{"formula": "C15 GdFe₂", "expt.": "formation enthalpy = -35 kJ/mol, or -0.12 eV per atom (at 298 K, by solution calorimetry)", "xc": "r2SCAN+rVV10", "formation enthalpy [eV per atom]": -0.01}
{"formula": "Cd₄As₂Br₃", "sg": "Pa3̄, cubic", "xc": "rVV10", "formation enthalpy [eV per atom]": -0.49}